Simulation summary

Formula  Functional  Shear elastic modulus [GPa]  Elastic modulus [GPa]  Negative ratio of transverse to axial strain  Density [g/cm^3]  Modulus of hydrostatic compression [GPa]  Universal anisotropy index (5G_V/G_R + K_V/K_R − 6)  experimental value
pyrochlore Nd2Zr2O7  r2SCAN  94.3  240  0.27  6.30  176  0.00  shear modulus 86 GPa (powder), Young's modulus 162 GPa (293 K), Poisson's ratio 0.271 (powder), density 6.34 g/cm³, bulk modulus 140 GPa (powder, high-pressure X-ray diffraction)